Simulation summary

[MACE-MPA-0 (machine-learned potential)] rock-salt ZrC (Fm-3m): maximum zone-centre phonon frequency ω_max of the modelled cell = 546.4 cm^-1
[LAK] SnSSe (P3m1): calculated band gap = 1.36 eV [experiment: SnSSe (alloy, P-3m1): band gap 1.59 eV (nanostructure, diffuse reflectance)]
[PBE] MnIrB4 (Pmm2) (remark: without LO-TO splitting): highest-frequency Γ mode without LO–TO splitting = 892 cm^-1
[LDA] AuGa (Pnma), (100) facet, 12.4 Å thick layer: electron work function = 4.73 eV
[r2SCAN] ordered Sn0.75Ge0.25 (Cc): density of electronic states g(E) within roughly 0.4 eV on either side of the Fermi level = 0.226 states/eV per atom, mixing energy relative to Sn and Ge in the Ia-3 structure = 14.55 meV atom⁻¹
[LDA] hexagonal Ti3Sn: density of electronic states g(E) within roughly 0.2 eV on either side of the Fermi level = 1.043 states/eV per atom
[r2SCAN+rVV10] pyrite-type CuS2, (001) facet, 11.4 Å thick layer: calculated band gap = 0.00 eV [experiment: bulk CuS2 (Pa-3): band gap 0 eV (a metal, no gap)]
[LDA] willemite-II Si3N4 (I-43d), neutral N interstitial, 28-atom cell: calculated largest eigenvalue gap in the neighborhood of the Fermi level = 2.059 eV, calculated HOMO-LUMO gap = 0.000 eV [experiment: undoped Si3N4 (amorphous): band gap 5.0 eV (approximate value)]